r2SCAN run on 15R-SiC, [1-100] axis strained uniaxially by +1.6% finished: volume = 10.4 Å3/atom [experiment: unstrained SiC (P3m1): volume 10.34 Å³/atom (diffraction)]
r2SCAN+rVV10 run on NbW3Se5Te3 [P3m1] finished: a-axis length = 3.424 Å, c = 26.96 Å, D_calc = 8.626 g/cc, average nearest-neighbor distance ⟨dNN⟩ = 2.600 Å, minimum first-shell distance around Se = 2.546 Å, longest Se bond length in the first coordination shell = 2.569 Å
PBEsol run on ordered Hf₀.₅Zr₀.₅TiCrRu [P-4m2] finished: D_calc = 9.139 g/cc, average nearest-neighbor distance ⟨dNN⟩ = 2.703 Å, a-axis length = 4.420 Å, c = 6.246 Å, mean bond length between the Cr site and its 8 nearest neighbours = 2.706 Å
PBEsol run on Ta₅Cr₂ [R-3m], ε_biax = -1.5% in the (0001) plane finished: calculated band gap = 0.00 eV